Calculated properties

Q: What does r²SCAN give for Hg substituting for Al (site 3 of 3) in In3Al3PAs5 (R3) (1 in 6)?
A: The computed largest E_g near the Fermi energy is 1.015 eV and the computed energy of the lowest unoccupied state relative to the highest occupied state is 0.000 eV.

Task: estimate the PBEsol+D3(BJ) result for Al5AsSb4 (Imm2).
Answer: computed lowest direct band-gap energy E_dir 0.980 eV

Task: estimate the HSE result for GdRhSi(110) (Pnma, orthorhombic) (7.3 Å film) (remark: doubtful: it includes the strain energy of another functional's geometry).
Answer: specific surface energy 1.78 J/m^2

Task: estimate the rVV10 result for HfScMn4Al8 (P4/mmm).
Answer: DOS within ~0.4 eV of E_F 0.706 states/eV per atom, spin polarization around the Fermi energy 6.94 %, Hill-averaged shear modulus G_H 75.75 GPa, isotropic Young's modulus in the Voigt–Reuss–Hill (VRH) scheme 186.7 GPa, maximum phonon frequency at Γ (simulation cell) 399.9 cm⁻¹ and maximum local spin moment 2.053 Bohr magnetons

Q: What does HISS give for boron-site carbon in AlBAs2 (P-4m2, tetragonal) (1 in 8)?
A: The computed largest E_g near the Fermi energy is 0.511 eV and the computed energy of the lowest unoccupied state relative to the highest occupied state is 0.000 eV.

Task: estimate the Stillinger-Weber (force field) result for Cd4ZnS5 (I-4, tetragonal).
Answer: B_0 63 GPa

Task: estimate the HSE result for Sr2Pt2In (C2/c, monoclinic).
Answer: computed E_g 0.00 eV

Task: estimate the r2SCAN-L result for NbMnNiGa (F-43m, cubic).
Answer: DOS within ~0.4 eV of E_F 0.830 states/eV per atom

Task: estimate the HSE result for oxygen-site sulfur in FrYO2 (P63/mmc, hexagonal) (1 in 16).
Answer: computed largest E_g near the Fermi energy 3.760 eV and computed energy of the lowest unoccupied state relative to the highest occupied state 3.760 eV

Q: What does HISS+SOC give for Ti3CuAg2S8 (R-3m, rhombohedral)?
A: The atomic volume is 19.4 Å^3/atom.

Q: What does GGA-PBEsol give for a (100)-cut slab of MgCdZn4O6 (about 13 Å thick ({001} on the underlying tetragonal axes), with Cu for the outermost Zn)?
A: The average nearest-neighbor distance is 2.034 Å, the geometric thickness (center to center of the outermost atoms) is 11.29 Å and the nearest-neighbour distance from a substitution site to the rest of the slab is 1.957 Å.

Q: What does r²SCAN give for palladium-site platinum in Ti6PdIn (Pm-3, cubic) (1 in 4)?
A: The DOS within ~0.4 eV of E_F is 1.171 states/eV per atom.

Task: estimate the HSE result for a neutral Zr-on-Hf antisite (site 3 of 3) in Hf6ZrN7 (C2/m) (42-atom cell).
Answer: DOS within ~0.4 eV of E_F 0.268 states/eV per atom

Task: estimate the HSE result for KBiSe2(11-20) (R3m, rhombohedral) (8.4 Å film).
Answer: E_vac − E_VBM 4.95 eV

Task: estimate the LDA result for the (10-11) surface of hexagonal ZrO (P-62m) (10.4 Å film) (remark: doubtful: it includes the strain energy of another functional's geometry).
Answer: specific surface energy 1.94 J/m^2

Task: estimate the r²SCAN result for a neutral O interstitial in CrN2 (P63/mmc) (54-atom cell).
Answer: computed largest E_g near the Fermi energy 0.405 eV and computed energy of the lowest unoccupied state relative to the highest occupied state 0.405 eV

Task: estimate the TPSS result for BaMgY2O5(100) (Immm, orthorhombic) (7.5 Å film).
Answer: computed E_g 2.67 eV

Q: What does HSE give for YTaN2O (Pmc21, orthorhombic)?
A: The computed largest E_g near the Fermi energy is 3.594 eV and the computed energy of the lowest unoccupied state relative to the highest occupied state is 3.594 eV.
In the lab, YTaN2O (alloy, Pnma) shows a band gap of 2.1 eV (diffuse reflectance).

Q: What does r2SCAN+rVV10+SOC give for the (110) surface of Cs2TaF2Br4 (C2/m) (18.3 Å film)?
A: The work function Φ is 3.49 eV.

Task: estimate the GGA-PBEsol result for PdCu4Zn5 (P4/mmm, tetragonal).
Answer: computed E_g 0.00 eV

Task: estimate the r²SCAN result for Ca3PdZn8(100) (C2/m, monoclinic) (13.1 Å film).
Answer: average nearest-neighbor distance 2.716 Å, vertical distance between the film's topmost and bottommost nuclei 11.80 Å and shortest nearest-neighbor distance 2.489 Å

Q: What does r²SCAN give for aluminum-site cadmium in TiMo5Al2 (P-4m2, tetragonal) (1 in 8)?
A: The lattice parameter along the a axis is 4.990 Å, the lattice parameter c is 4.948 Å, the doped-site bond distance d_avg, averaged over the 12 nearest neighbours is 2.830 Å and the ΔV_atom/V_atom is 0.990 %.

Task: estimate the r²SCAN result for indium-site beryllium in inverse perovskite Sc3InN (1 in 8).
Answer: DOS within ~0.4 eV of E_F 0.444 states/eV per atom

Q: What does LAK give for Hf2CN4(11-20) (P-3m1, trigonal) (8.8 Å film) (remark: doubtful: it includes the strain energy of another functional's geometry)?
A: The specific surface energy is 1.48 J/m^2.

Q: What does GGA-PBEsol give for SrHOI (C2/m)?
A: The B_0 is 25 GPa.

Q: What does HSE give for Zn3CuSn3SiP8 (C2, monoclinic) (remark: doubtful: it includes the strain energy of another functional's geometry)?
A: The E_form is -0.19 eV/atom.

Task: estimate the PET-OMat-S (machine-learned potential) result for CoNi(11-20) (P-6m2, hexagonal) (3.7 Å film).
Answer: specific surface energy 2.49 J/m^2

Q: What does r2SCAN+SOC give for W3MoC4(100) (Imm2, orthorhombic) (7.2 Å film)?
A: The work function Φ is 4.60 eV.

Task: estimate the HISS result for magnesium metasilicate post-perovskite(110) (Cmcm, orthorhombic) (10.3 Å film).
Answer: computed E_g 6.18 eV
Experimentally, bulk MgSiO3 (enstatite, Pbca) has a band gap of 8.8 eV (300 K, normal-incidence specular reflectance).

Task: estimate the optB86b-vdW result for a (100)-cut slab of BaMg2Ge2 (about 9 Å thick, with Cd for the outermost Mg).
Answer: DOS within ~0.2 eV of E_F 0.391 states/eV per atom

Q: What does r²SCAN give for TiTa2Si5Ge (C2, monoclinic)?
A: The average distance between Ge and its 10 nearest neighbours is 2.705 Å and the average distance between Si and its 10 nearest neighbours is 2.693 Å.

Task: estimate the HSE result for Sr2AsPF2 (Pm, monoclinic).
Answer: DOS within ~0.4 eV of E_F 0.136 states/eV per atom and mixing energy relative to SrAsF and SrPF in the Cmcm structure 8.902 meV atom⁻¹